Computed values

GGA-PBEsol predicts that ZnO ((0001) biaxial strain, ε = -1.5%) has a minimum optical phonon frequency ω_min at the Γ point (imaginary modes negative) of 83.34 cm⁻¹. GGA-PBE gives a free-standing 2D crystal of SnBa₂GeS₄ (remark: doubtful) an E_vac − E_CBM of 2.16 eV. GGA-PBE gives TaHf₂ScO₈ (space group I4̄) (+3% biaxial strain parallel to (001), zero out-of-plane strain) (remark: doubtful) a directional harmonic mean hole mass ⟨1/mh*⟩⁻¹ of 1.809 m_0. PET-OMAD-S (machine-learned potential) predicts that Zr3Si3N8 (space group R3) (+1.2% biaxial strain in the (0001) plane) has an average volume per atom of 11.9 Å³ per atom. CHGNet 0.3.0 (machine-learned potential) gives Pb₄SeTe₃ (space group R3̄m) an average volume per atom of 34.1 Å³ per atom. HSE06@PBE gives Hf₂CaSrO₆ (space group P4/mmm) (under 6 GPa) a computed bandgap of 5.59 eV. GGA-PBE gives TiZrO₄ (space group Pc) a computed bandgap of 2.88 eV. In experiments on TiZrO4 (alloy, Pbcn), the band gap is 3.65 eV (diffuse reflectance at room temperature). DFT-LDA gives Mo₅ZrN₆ (space group C2/m) ((010) biaxial strain, ε = +3%) a density of states within about 0.4 eV of the Fermi energy of 0.437 states/eV per atom. GGA-PBEsol gives MgNa₂Se₂ (space group Ibam) (uniaxially strained by -2.4% along [001]) an energy relative to the unstrained structure of 1.789 meV atom⁻¹ and a uniaxial stress (tension positive) of -0.808 GPa. GGA-PBE gives Cr5B3 (space group I4/mcm) (-2.4% uniaxial strain along [001]) an average transverse strain of 0.601 %. DFT-LDA gives MnP-type FeP (space group Pnma) (+2% biaxial strain in the (001) plane) (remark: not the ground state) a net spin moment of 0.21 Bohr magnetons per atom. GGA-PBEsol gives RbOH (space group P21/m) (-0.75% biaxial strain in the (010) plane) an average volume per atom of 16.3 Å³ per atom. SCAN gives MgCl2 (space group P42/mnm) (+2% biaxial strain in the (001) plane) a me* of 0.39 m_0. GW (G0W0 from PBE) gives Y2PF3 (space group Cmmm) a computed bandgap of 2.54 eV. GGA-PBE gives In₂CdSe₂Te₂ (space group Aem2) an average volume per atom of 34.0 Å³ per atom. GGA-PBEsol gives GaFe₂Sb (space group Pmn2₁) an average volume per atom of 14.7 Å³ per atom. GGA-PBE gives Hf₃TiC₃N (space group R3m) ((0001) biaxial strain, ε = +1%) an a-axis lattice constant of 3.260 Å, a c of 31.23 Å, a crystal density of 10.98 g cm⁻³, a mean NN distance of 2.260 Å, a shortest Ti–neighbor distance in the first coordination shell of 2.229 Å and a largest Ti–ligand distance in the first coordination shell of 2.273 Å. PET-OMat-S (machine-learned potential) predicts that Ag₃RbBrICl₂ (space group P4/mmm) (remark: without LO-TO splitting) has a highest-frequency Γ mode without LO–TO splitting of 248 cm⁻¹. GGA-PBE gives Ti4C3N (space group Pm-3m) (+1.6% biaxial strain in the (001) plane) an average volume per atom of 10.2 Å³ per atom. r²SCAN0 gives SiSSe (space group P3m1) a computed bandgap of 2.23 eV. GGA-PBEsol predicts that SnAgAl₃ (space group Cm) (under 2.5 GPa) has an average volume per atom of 18.0 Å³ per atom. GGA-PBE gives a free-standing 2D crystal of SnSb₂Te₄ (isotropic in-plane strain of +1.6%) an E_vac − E_CBM of 4.54 eV. GFN1-xTB (tight binding) gives GeC (space group P6₃/mmc) (remark: doubtful: it relaxed to a cell whose proportions differ from the given one's by over 8%) a computed bandgap of 1.42 eV. GFN1-xTB (tight binding) gives TiVCN (space group R3m) (uniaxially strained by -0.5% along [0001]) an average volume per atom of 8.7 Å³ per atom. rigid-ion Morse (force field) gives GeSi₂O₆ (space group C222) (+1.6% [001] uniaxial strain, lateral dimensions fixed) an energy relative to the unstrained structure of 2.115 meV atom⁻¹ and a uniaxial stress (tension positive) of 2.839 GPa. GW (G0W0 from PBE) predicts that AlBN₂ (space group P3m1) has a computed smallest direct gap of 6.635 eV. GGA-PBE predicts that a sheet of PbS has a computed smallest direct gap of 1.641 eV. SevenNet-0 (machine-learned potential) gives ZrZnK₂Se₄ (space group F4̄3m) a bulk modulus B0 of 69 GPa. GGA-PBE predicts that TiHfPb₂O₆ (space group P4mm) ((100) biaxial strain, ε = -1.5%) (remark: doubtful) has a c of 4.233 Å and a shortest O–neighbor distance in the first coordination shell of 1.769 Å. GGA-PBEsol gives SnC (space group P6₃mc) (uniaxially strained by -1.5% along [11̄00]) an average transverse strain of 0.329 %. EAM (force field) predicts that Al₂Mo (space group P4/mmm) ((001) biaxial strain, ε = -1.5%) has an energy relative to the unstrained structure of 2.762 meV atom⁻¹ and a mean in-plane stress σ∥ (positive = tensile) of -1.340 GPa. BLYP gives a free-standing 2D crystal of Hf₃S₅Te a valence band maximum below the vacuum level of 5.63 eV.